Simulation summary

PET-OMAD-S+D3(BJ) (machine-learned potential) predicts that C10H16O5 in P1 (at 0.5 GPa) has a volume of 7.8 Å³ per atom. As measured, C10H16O5 (P1) at ambient pressure has a volume of 8.60 Å³/atom (200 K, diffraction).
HSE06 predicts that ordered Zr1.5Ti0.5HfGe2 in Amm2 has a volume of 18.6 Å³ per atom.
EAM (force field) predicts that wolfram in Fd-3m (+1.5% biaxial strain in the (001) plane) has a volume of 17.2 Å³ per atom. When unstrained W (Im-3m) is measured, the volume is 15.85 Å³/atom (diffraction).
PET-OMat-S (machine-learned potential) predicts that LuTaSe4 in P2/c (at 1 GPa) has a volume of 24.4 Å³ per atom.
HSE06 gives NaBrF6 in R-3m (remark: doubtful) a hole mass (harmonic mean over directions) of 3.982 m_e.
PBEsol+DMFT predicts that BaSrCrSnO6 in F-43m has a largest lasting moment of a d shell in the paramagnet of 1.979 μB and a largest instantaneous moment of a d shell of 2.314 μB.
PBEsol gives ordered ZnS0.5Se0.5 in Cm (-0.5% uniaxial strain along [100]) a mean electron mass of 0.13 electron masses.
B3PW91 predicts that K2TeBrCl5 in I4mm has a calculated band gap of 3.43 eV.
BEEF-vdW predicts that Ru4CoNi3 in Imm2 (at 10 GPa) has a density of states within about 0.2 eV of the Fermi level of 1.106 states/eV per atom, a spin polarisation near the Fermi level of -5.03 % and a largest spin moment on one atom of 0.984 μB.
PET-OMat-S (machine-learned potential) predicts that PbCdSnTe3 in P3m1 (+3.6% biaxial strain in the (0001) plane) has an energy relative to the unstrained cell of 12.76 meV/atom and a mean in-plane stress, positive in tension of 1.739 GPa.
LDA (VWN) gives Fe3Ni in P2/m (-1% uniaxial strain along [100]) a density of states within about 0.2 eV of the Fermi level of 1.220 states/eV per atom, a mean Fermi velocity of 2.472 10⁵ m/s, a spin polarisation near the Fermi level of -23.49 % and a largest spin moment on one atom of 2.347 μB.
HSE06 predicts that LuSnO in P4/nmm (remark: doubtful: it includes the strain energy of another functional's geometry) has an energy of formation of -2.21 eV per atom.